Simulation summary

Task: estimate the r²SCAN+rVV10 result for Tl₂WO₄ (C2, #5).
Answer: bulk modulus B_0 28 GPa

Experimentally, SiO2 (C2/c) has a volume of 12.67 Å³/atom (298 K, diffraction).
Task: estimate the PBE result for SiO₂ (C2/c, #15).
Answer: atomic volume 13.8 Å³ per atom

Task: estimate the r²SCAN result for Mn₂FeSb₂ (P3m1, #156).
Answer: calculated energy gap 0.00 eV

Q: What does HSE06 give for RbTlBi₂O₄ (C2, #5)?
A: The calculated smallest direct gap is 3.02 eV.

Task: estimate the HSE06 result for RbU₂O₆ (P4/nmm, #129).
Answer: HSE06 band gap 2.94 eV

Task: estimate the PBE result for hexagonal BaZrSe₃.
Answer: net magnetization 0.00 μB/atom

Q: What does r²SCAN give for CdZrF₆ (Fm3̄m, #225)?
A: The density is 3.48 g/cm^3, the signed distance to the hull of all other phases (positive above) is 29 meV per atom and the atomization energy per atom is 4.94 eV per atom.

Measurements on CsPbCl3 (cubic perovskite, Pm-3m) find a density of 4.168 g/cm³ (323 K, X-ray density).
Q: What does r²SCAN+rVV10 give for CsPbCl₃ (Fddd, #70)?
A: The density is 3.74 g/cm^3, the signed distance to the hull of all other phases (positive above) is 96 meV per atom and the atomization energy per atom is 3.30 eV per atom.

Task: estimate the r²SCAN+rVV10 result for K2TeO3 (P-3).
Answer: ΔE_f -1.67 eV per atom

Task: estimate the r²SCAN+rVV10 result for Cs₂LiIr(CN)₆ (Fm3̄m, #225).
Answer: density 3.43 g/cm^3 and atomization energy per atom 5.69 eV per atom

Task: estimate the r²SCAN+rVV10 result for Hg3TcO6 (P-1).
Answer: bulk modulus B_0 26 GPa

Task: estimate the r²SCAN result for Zr₂Cd₄O (R3̄m, #166).
Answer: net magnetization 0.07 μB/atom

Experimentally, LiGaSi (F-43m) has a volume of 18.83 Å³/atom (diffraction).
Q: What does a learned potential, on a structure that the potential relaxed and DFT didn't give for LiGaSi (P6₃mc, #186)?
A: The V_MLIP (MLIP-relaxed geometry, not DFT-relaxed) is 16.26 Å³ per atom, the E_f (MLIP energy and geometry, not DFT-relaxed) is -0.223 eV per atom and the ML-potential decomposition energy (negative if stable, structure relaxed by the potential and not by DFT) is 2 meV per atom.

Task: estimate the r²SCAN+rVV10 result for LiAlS₂ (Pna2₁, #33).
Answer: wavenumber of the strongest IR band 449 1/cm, IR intensity of the strongest mode 385 km/mol per formula unit, total integrated infrared absorption intensity per unit volume 22.57 km/mol per Å³, relative contribution of the strongest band to the total infrared intensity 22 % and frequency of the highest optical mode at q = 0 neglecting LO–TO splitting 477 1/cm

Q: What does PBE+U give for LiMnFeO₃ (C222, #21)?
A: The density is 3.77 g/cm^3.

Q: What does HSE06 give for Tl5Te2Br (I4/mcm)?
A: The calculated smallest direct gap is 0.32 eV.

Q: What does r²SCAN+rVV10 give for Ba₂LaInSe₅ (Cmc2₁, #36)?
A: The energy change ΔE on giving off solid Se is 1.37 eV per atom and the mass fraction released as Se in the first step is 12.8 %.

Task: estimate the r²SCAN+rVV10 result for CaHg₂Sb (Cmcm, #63).
Answer: ΔE_f -0.49 eV per atom

Task: estimate the r²SCAN+rVV10 result for CaCd(OH)₄ (Pm, #6).
Answer: density 3.68 g/cm^3, signed distance to the hull of all other phases (positive above) 34 meV per atom and atomization energy per atom 4.02 eV per atom

Q: What does r²SCAN give for RbFe₂P₂ (I4/mmm, #139)?
A: The atomic volume is 20.7 Å³ per atom.

Q: What does r²SCAN give for L12 LaTl₃?
A: The density is 10.88 g/cm^3, the signed distance to the hull of all other phases (positive above) is -61 meV per atom, the atomization energy per atom is 2.97 eV per atom and the D(E_F) is 0.57 per eV per atom.

Task: estimate the RPBE result for SmMnB₂ (Pnma, #62) (compare: mixture) (remark: 4f levels left out).
Answer: volume V from the Hammer–Hansen–Nørskov functional (RPBE) 12.98 Å³ per atom and RPBE enthalpy of formation ΔH_f at 0 K -0.339 eV per atom

Q: What does r²SCAN give for a (112)-oriented surface of Ta₄CoAs (I422, #97) (non-spin-polarized)?
A: The surface energy σ is 2.59 J/m².

Task: estimate the r²SCANh result for SrAlPbH (P3m1, #156).
Answer: net magnetization 0.00 μB/atom